Calculated properties

With PET-OMat-S (machine-learned potential), we obtain for rhombohedral Co3PdSi4 [R3] (remark: without LO-TO splitting) a highest zone-center phonon of 394 cm-1.

Calculations on an ultrathin sheet of TaSeS with DFT-PBE (remark: doubtful) yield a work function of 5.5 eV.

Calculations on orthorhombic Ni4As3Bi [Pmm2] (-1% uniaxial strain along [100]) with DFT-PBEsol yield a density of states within about 0.2 eV of the Fermi level of 0.631 states/eV per atom.

With DFT-PBE, we obtain for trigonal GeSi2C3 [P3m1] (remark: doubtful: it includes the strain energy of another functional's geometry) a formation energy of 0.6 eV/atom.

Calculations on monoclinic HfGeSi4O12 [C2] with DFT-PBEsol yield a lattice constant a of 9.188 Å, a lattice constant b of 4.895 Å, a lattice constant c of 11.29 Å, a density of 3.634 g/cm³, a mean distance to the nearest neighbour of 1.659 Å and a β of the conventional cell of 90.36 °.

With PBE+D3(BJ), we obtain for ScPSe2Te2 [P-6m2] a volume of 24 Å³/atom.

Calculations on Ga8Te3Se3S2 [P3m1] with PBE+D3(BJ) (remark: doubtful) yield a density of 4.980 g/cm³.

With DFT-PBEsol, we obtain for orthorhombic Zr3TiO8 [Pmmm] a volume of 10 Å³/atom.

Calculations on monoclinic TiZr2TaSe8 [C2/m] (-1.5% biaxial strain in the (100) plane) with DFT-PBEsol (remark: doubtful: the average over energy may be far from the value at the Fermi level itself, and can even change the other way) yield a density of states within about 0.4 eV of the Fermi level of 0.360 states/eV per atom.

Calculations on tetragonal CdTiO2Se [P4/mmm] with LAK yield a density of states within about 0.2 eV of the Fermi level of 0.107 states/eV per atom.

With MACE-MPA-0 (machine-learned potential), we obtain for monoclinic Ti3NiSi4 [Pm] (-3% biaxial strain in the (100) plane) a volume of 14 Å³/atom.

With HSE06@PBE, we obtain for monoclinic GeSi3O8 [C2] a theoretical band gap of 6.7 eV.

Calculations on trigonal MgZn2O3 [P3m1] (+0.75% biaxial strain in the (10-10) plane) with DFT-PBEsol yield a volume of 12 Å³/atom.

Calculations on Co6HfZr2Si6 [C2/m] (+2% biaxial strain in the (100) plane) with DFT-PBE yield a lattice constant a of 10.23 Å, a lattice constant b of 3.813 Å, a lattice constant c of 11.44 Å, a density of 7.085 g/cm³, a mean distance to the nearest neighbour of 2.387 Å and a shortest distance from Co to its first shell of neighbours of 2.247 Å.

As measured, MoSe2 (R3m) has an optical gap of 1.54 eV (nanostructure, 1 layer, photoluminescence). Calculations on 3R-MoSe2 with GW (G0W0 from PBE) yield a theoretical band gap of 1.3 eV.

With RPBE, we obtain for Sr2CuWSe6 [Fm-3m] a volume of 26 Å³/atom.

Calculations on orthorhombic WCr3O8 [Cmmm] (+0.8% biaxial strain in the (001) plane) with DFT-PBE yield a magnetic moment of 0.7 μB/atom.

With DFT-PBEsol, we obtain for paratellurite (TeO2) (-1.2% uniaxial strain along [110]) (remark: doubtful) a mean distance to the nearest neighbour of 1.920 Å and a shortest distance from O to its first shell of neighbours of 1.920 Å.

Calculations on monoclinic ScBi2FeO6 [C2/m] (on the lattice of RuBi2FeO6) with DFT-PBEsol yield a spin polarisation near the Fermi level of -72.09 % and a largest spin moment on one atom of 2.042 μB.

With PET-MAD-S 1.6 (machine-learned potential), we obtain for triclinic SiGeSeS3 [P1] a volume of 24 Å³/atom.

With SevenNet-0 (machine-learned potential), we obtain for trigonal Tl2As2SnS6 [P-3] a formation energy of -0.3 eV/atom.

As measured, ZrO2 (P42/nmc) has a band gap of 5.8 eV (tetragonal). Calculations on ZrO2 [P42/nmc] with PBE0@PBE (remark: doubtful: the k-points may have missed a band edge, or a crossing of bands) yield a theoretical band gap of 6.8 eV.

With LAK, we obtain for LiMgPt4 [P-6] (+2.4% biaxial strain in the (0001) plane) a density of states within about 0.2 eV of the Fermi level of 0.471 states/eV per atom.

Experiment gives YCu (Pm-3m) a bulk modulus of 70.1 GPa (single crystal, from measured single-crystal elastic constants). With PET-OMat-S (machine-learned potential), we obtain for CsCl-type YCu a bulk modulus of 70 GPa.